Computed values

We ran DFT (PBE) on Ni₃Co₂Fe₅ in No. 123 and found that its volume is 11.3 Å³/atom.
We ran MACE-MPA-0 (machine-learned potential) on W₄ZrN₅ in No. 87 and found that its volume is 11.0 Å³/atom.
We ran PET-OMat-S (machine-learned potential) on ordered Hf₀.₅Ti₀.₅VO₄ in No. 8 (-1.2% (010) biaxial strain) and found that its volume is 12.1 Å³/atom.
When ordered NaTa₀.₅Nb₀.₅O₃ in No. 146 (-0.75% (0001) biaxial strain) is calculated with PET-OMat-S (machine-learned potential), the volume is 13.3 Å³/atom.
We ran DFT (PBE) on ordered PdGe₀.₅Si₀.₅ in No. 11 and found that its volume is 15.8 Å³/atom.
We ran DFT-LDA on 2H-GaAgO₂ in No. 194 and found that its volume is 11.6 Å³/atom. Measurements on GaAgO2 (Pna21) find a volume of 13.59 Å³/atom (293 K, diffraction).
We ran r2SCAN meta-GGA on buetschliite (CaK₂C₂O₆) (-3% (0001) biaxial strain) and found that its volume is 13.4 Å³/atom. Experiment gives unstrained CaK2C2O6 (R-3m) a volume of 13.76 Å³/atom (diffraction).
When W₃TaSi₃Ge in No. 25 (-0.8% (100) biaxial strain) is calculated with PET-OMAD-S (machine-learned potential), the volume is 14.8 Å³/atom.
We ran PET-MAD-S 1.6 (machine-learned potential) on ordered Sc₀.₆Al₀.₄N in No. 139 and found that its volume is 10.2 Å³/atom.
We ran PET-OMat-S (machine-learned potential) on PtRh4Al5 in P4/m and found that its volume is 13.8 Å³/atom.
We ran CHGNet 0.3.0 (machine-learned potential) on ordered Zr₀.₅Ti₀.₅O₂ in No. 7 (-2.4% (010) biaxial strain) and found that its volume is 11.2 Å³/atom.
When Cs2Au2Br5I in Fmm2 is calculated with PET-MAD-S 1.6 (machine-learned potential), the volume is 35.8 Å³/atom.
We ran DFT (PBE) on TaTiSi₄ in No. 22 (12 GPa) and found that its volume is 13.5 Å³/atom.
When GaAl in R-3m is calculated with PET-OMAD-S (machine-learned potential), the volume is 16.7 Å³/atom.
When GaAl3P2As2 in Pm is calculated with PET-OMat-S (machine-learned potential), the volume is 22.2 Å³/atom.
When ordered Hf₀.₂₅Ti₀.₇₅O₂ in No. 21 (+4.5% (010) biaxial strain) is calculated with DFT (PBEsol), the volume is 12.4 Å³/atom.
When ε-SnCu₃ in No. 59 is calculated with MACE-MPA-0 (machine-learned potential), the volume is 14.4 Å³/atom. In the lab, SnCu3 (Pmmn) shows a volume of 14.05 Å³/atom (diffraction).
We ran DFT (PBE) on InGa3P4 in Pm and found that its volume is 22.2 Å³/atom.
We ran DFT (PBE) on Zr₃Hf₃CN₅ in No. 8 and found that its volume is 12.1 Å³/atom.
We ran PET-OMAD-S (machine-learned potential) on AlIn₂P₃ in No. 156 and found that its volume is 23.7 Å³/atom.
We ran PET-OMAD-S (machine-learned potential) on TaPt₂Si in No. 26 (-0.75% [001] uniaxial strain) and found that its volume is 15.3 Å³/atom.
We ran PET-OMat-S (machine-learned potential) on AlRhAgPt in No. 47 and found that its volume is 15.2 Å³/atom.
We ran PET-OMat-S (machine-learned potential) on CrFeAlSb in P21 (-1% uniaxial strain along [001]) and found that its volume is 15.0 Å³/atom.
When MoVTaSi₆ in No. 3 is calculated with DFT (PBE), the volume is 13.8 Å³/atom.
We ran non-SCC DFTB (tight binding) on SiO₂ in No. 181 (-2.4% (0001) biaxial strain) and found that its volume is 12.8 Å³/atom. When unstrained SiO2 (P6222) is measured, the volume is 13.23 Å³/atom (diffraction).
We ran DFT (PBEsol) on L10 IrV in No. 123 (+1.5% (001) biaxial strain) and found that its volume is 13.7 Å³/atom. Experiment gives unstrained IrV (P4/mmm) a volume of 14.00 Å³/atom (diffraction).
When AlIn₂AsSb₂ in No. 156 (+3% (0001) biaxial strain) is calculated with DFT-LDA, the volume is 31.1 Å³/atom.
We ran DFT (PBEsol) on ordered Hf₀.₇₅Zr₀.₂₅O₂ in No. 38 (+1% [001] uniaxial strain) and found that its volume is 11.0 Å³/atom.
We ran revPBE+D3(BJ) on BiCuSe₂ in No. 166 and found that its volume is 21.3 Å³/atom.
We ran PET-OMAD-S (machine-learned potential) on NbZrPb₂O₆ in No. 123 (+2.4% [100] uniaxial strain) and found that its volume is 13.8 Å³/atom.
We ran PET-MAD-S 1.6 (machine-learned potential) on hcp Ti (+1.6% (0001) biaxial strain) and found that its volume is 17.8 Å³/atom. In experiments on unstrained Ti (P63/mmc), the volume is 17.64 Å³/atom (diffraction).
We ran DFT (PBEsol) on Hf₂BiLiO₆ in No. 121 and found that its volume is 12.8 Å³/atom.